At the PBEsol+D3(BJ) level, Au3CsS2 in P-3m1 (remark: doubtful: it relaxed to a cell whose proportions differ from the given one's by over 8%) shows a ΔH_f of -0.42 eV per atom.
According to MACE-MPA-0 (machine-learned potential), Al4Ga3InSb8 in R3m has a ΔH_f of -0.15 eV per atom.
According to r²SCAN, Mg5ZnS3Se3 in R3 has a cell length a of 7.070 Å, a unit cell dimension c of 19.84 Å, a mass per unit volume of 3.016 g/cc, a mean NN distance of 2.453 Å and a mean S–neighbor distance (4 nearest neighbors) of 2.460 Å.
At the HSE12s level, Mg3Y6Al2In in Immm shows a density of states within about 0.4 eV of the Fermi energy of 0.511 states/eV per atom.
According to GGA-PBEsol, Mg3Ga in Pm-3m has a volume per atom of 20.0 Å3/atom.
At the r²SCAN level, CuGeP2 in I-42d (+2% biaxial strain in the (001) plane) shows a minimum optical phonon frequency ω_min at the Γ point (imaginary modes negative) of 107.4 1/cm.
At the GGA-PBEsol level, InAlY2O6 in Cm shows a CBM effective mass of 0.44 mₑ.
According to GGA-PBEsol, La3CAs in Pm-3m (on the lattice of La3CSb) has a density of states within about 0.2 eV of the Fermi energy of 0.752 states/eV per atom, an isotropically averaged Drude plasma energy of 4.280 eV and a ρ × λ (directional average) of 13.77 10⁻¹⁶ Ω m².
At the r²SCAN level, MnW3Ta2 in R-3m shows a mass per unit volume of 16.26 g/cc, a mean NN distance of 2.743 Å, a cell length a of 5.187 Å, a unit cell dimension c of 12.73 Å and an average of the 6 shortest interatomic distances from the W site of 2.595 Å.
At the HSE06 level, Mg3BeSeTe2S in Cm (remark: doubtful: it includes the strain energy of another functional's geometry) shows a mixing enthalpy with respect to Cm BeMg3SeTe3 and Cm BeMg3SeS3 of 91.42 meV per atom.
At the HISS level, Al2PtHf6 in P-62m (-3% biaxial strain in the (11-20) plane, other dimensions held) shows a density of states within about 0.2 eV of the Fermi energy of 0.493 states/eV per atom, a ΔE vs. the undeformed cell of 37.86 meV per atom and a mean biaxial stress (tension positive) of -10.73 GPa.
According to MS1, scandium digermanide in Cmcm has a density of states within about 0.2 eV of the Fermi energy of 0.388 states/eV per atom.
At the HSE12 level, MoSi2-type Au2Al in I4/mmm (+0.5% biaxial strain in the (001) plane) shows a volume per atom of 16.4 Å3/atom.
According to HSE06, AlYF6 in Fm-3m has a ΔH_f of -4.06 eV per atom.
According to HSE06+D3(BJ), SbS2 in P21 has a computed electronic band gap of 1.58 eV.
According to HSE06, CrWB2 in Amm2 has a density of states within about 0.2 eV of the Fermi energy of 0.354 states/eV per atom and a ⟨v_F⟩ of 5.920 10⁵ m/s.
At the LDA level, Sb2S2Se in R-3m shows a minimum optical phonon frequency ω_min at the Γ point (imaginary modes negative) of 59.30 1/cm.
At the HSE06 level, dimagnesium tricarbide in C2/m shows a minimum optical phonon frequency ω_min at the Γ point (imaginary modes negative) of 234.4 1/cm.
At the r2SCAN+SOC level, In2C in P6_3/mmc shows a density of states within about 0.2 eV of the Fermi energy of 0.058 states/eV per atom.
According to PET-OMat-S (machine-learned potential), TaLiNa2S4 in P-42m has a volume per atom of 36.5 Å3/atom.
At the r²SCAN level, Ac4N2Te3 in C2/m shows a ΔH_f of -1.81 eV per atom.
At the r²SCAN level, potassium tantalum oxide in Pm-3m shows a volume per atom of 12.7 Å3/atom. As measured, KTaO3 (Pm-3m) has a volume of 12.69 Å³/atom (298 K, diffraction).
At the SevenNet-0 (machine-learned potential) level, HfTiZrPd in P4mm shows a ΔH_f of -0.37 eV per atom.
According to GGA-PBEsol, Mg2GaBiO6 in R3 (-4.5% biaxial strain in the (10-10) plane) (remark: without LO-TO splitting) has a highest-frequency Γ mode without LO–TO splitting of 672 1/cm.
According to PET-OMat-S (machine-learned potential), In4BAs5 in R3m (on the lattice of In4BSb5) (remark: without LO-TO splitting) has a highest-frequency Γ mode without LO–TO splitting of 501 1/cm.
According to r²SCAN, AlScN2 in R-3m (+3% biaxial strain in the (0001) plane) has a strain perpendicular to the (0001) plane of -0.945 %.
According to HSE06, CuPt in P4/nmm has a density of states within about 0.2 eV of the Fermi energy of 0.376 states/eV per atom and a ⟨v_F⟩ of 8.431 10⁵ m/s.
According to HSE06, CaK2Te2 in Ibam has a computed electronic band gap of 3.00 eV.
At the BEEF-vdW level, GdPd2In in Fm-3m shows a minimum optical phonon frequency ω_min at the Γ point (imaginary modes negative) of 70.65 1/cm.
At the GGA-PBEsol level, Al3ZnBa in I-4m2 shows an electron-phonon resistivity at 300 K of 22.0 μΩ cm.
According to rigid-ion Morse (force field), rutile stannic oxide (-0.75% biaxial strain in the (100) plane) has a minimum optical phonon frequency ω_min at the Γ point (imaginary modes negative) of 169.0 1/cm.
According to BEEF-vdW, Au4Ge4Bi3Sb in P3m1 has a density of states within about 0.4 eV of the Fermi energy of 0.535 states/eV per atom.